DFT results

r²SCAN gives SmTlSe2 (11-20) [R-3m] (t_film = 4.2 Å) a surface energy of 0.4 J/m2.
PBEsol gives BaIrNiCu [R3m] a lattice constant a of 4.212 Å, a lattice constant c of 15.96 Å, a density of 9.178 g/cm³, a mean distance to the nearest neighbour of 2.565 Å and a shortest distance between two atoms of 2.438 Å.
LDA gives a neutral magnesium-site vacancy (next to 12 Mg) in Mg14CuAl [P-6m2] (48-atom cell, chemical potentials of the pure elements) (remark: doubtful: it includes the strain energy of another functional's geometry) a formation energy of 0.7 eV.
PBEsol gives scheelite-type europium(II) molybdate a lattice constant a of 5.291 Å, a lattice constant c of 11.51 Å, a density of 6.430 g/cm³, a mean distance to the nearest neighbour of 1.911 Å and a shortest distance between two atoms of 1.797 Å. In experiments on EuMoO4 (I41/a), a = 5.391, c = 12.006 Å (single crystal, 296 K, single-crystal X-ray diffraction).
rev-vdW-DF2 predicts that Ca3IrAl3Si2 (10-10) [P-62m] (t_film = 17.8 Å) has a work function of 2.9 eV.
r2SCAN+D3(BJ) predicts that a sheet of HfZr2NbS8 [C2/m] (2 layers) has a cleavage energy of 0.4 J/m2.
LAK predicts that Cd4Se2STe [Cm] (remark: doubtful: it includes the strain energy of another functional's geometry) has an energy of mixing from Cd4Se3Te and Cd4S3Te in the Cm structure of 4.147 meV/atom.
v2-sregTM gives CaAu4Cd2 (100) [I4/mmm] (t_film = 10.6 Å) a work function of 4.5 eV.
PET-OMat-S (machine-learned potential) predicts that Ti2MnRh2AuAlGa [I212121] has a bulk modulus of 173 GPa.
PBEsol gives Hf substituting for Gd in GdCu4In [F-43m] (1 in 4) a lattice constant a of 7.116 Å, a mean distance from the doped site to its 16 nearest neighbours of 2.931 Å and a change in volume per atom of -1.749 %.
PBEsol predicts that pentacopper silicide (10-10) [P-62m] (t_film = 11.4 Å) has a density of states within about 0.2 eV of the Fermi level of 0.376 states/eV per atom.
HSE06 gives LiYbPb (11-20) [P-6m2] (t_film = 7.3 Å) (remark: doubtful: it includes the strain energy of another functional's geometry) a surface energy of 0.8 J/m2.
HSE06 gives Sc2S2Se (100) [Immm] (t_film = 14.9 Å) a computed band gap of 2.1 eV.
PBEsol gives Ga substituting for As in Pd7InSb2As2 [C2/m] (1 in 8) a density of states within about 0.4 eV of the Fermi level of 0.386 states/eV per atom.
PET-OMat-S+D3(BJ) (machine-learned potential) gives lead replacing indium in InAl5P3Sb3 [P3m1] (1-in-4 replacement) a substitution energy of 0.4 eV.
HSE06 gives the (110) surface of MgHf2Zr [P4mm] (10.9 Å film) (remark: doubtful: it includes the strain energy of another functional's geometry) a surface energy of 1.6 J/m2.
r²SCAN predicts that Hf2PdSi2 (100) [C2/m] (t_film = 13.4 Å) has a surface energy of 2.2 J/m2.
OFR2 gives B11 TiAu [P4/nmm] a density of states within about 0.4 eV of the Fermi level of 0.579 states/eV per atom.
r2SCAN+SOC predicts that a neutral rhodium-site vacancy in MgRh4In3 [I4/mmm] (32-atom cell, chemical potentials of the pure elements) (remark: doubtful: it includes the strain energy of another functional's geometry) has a formation energy of 1.1 eV.
HSE06 gives the (110) surface of TaW2Mo [F-43m] (11.2 Å film) a density of states within about 0.2 eV of the Fermi level of 0.493 states/eV per atom.
PET-OMat-S (machine-learned potential) gives TiCu5Ag3 [Imm2] (remark: doubtful: the cell and its end members may not have kept one structure) an energy of mixing from TiCu8 and TiAg8 in the I4/mmm structure of 68.59 meV/atom.
HSE06 gives Y4C2Te (11-20) [R-3m] (t_film = 5.5 Å) (remark: doubtful: it includes the strain energy of another functional's geometry) a surface energy of 1.2 J/m2.
LDA gives bromine replacing tungsten in WAlO4 [Cmmm] (1-in-4 replacement) (remark: doubtful: the average over energy may be far from the value at the Fermi level itself, and can even change the other way) a density of states within about 0.4 eV of the Fermi level of 0.224 states/eV per atom.
r2SCAN+D3(BJ)-ATM gives neutral tantalum on the hafnium site in HfTa3C4 [Cmmm] (supercell size: 32 atoms) a density of states within about 0.4 eV of the Fermi level of 0.288 states/eV per atom.